rocksalt ytterbium(II) oxide; DFT (PBE); mean electron mass 0.46 electron masses
orthorhombic zinc germanium dinitride, +1.2% biaxial strain parallel to (010); DFT (PBE); lattice constant a 5.577 Å; lattice constant b 6.447 Å; lattice constant c 5.312 Å; density 5.774 g/cm³; mean distance to the nearest neighbour 1.927 Å; shortest distance from N to its first shell of neighbours 1.879 Å [experimental value: ZnGeN2 (Pna21): a = 5.467, b = 6.446, c = 5.191 Å (powder XRD, on the paper's own axes)]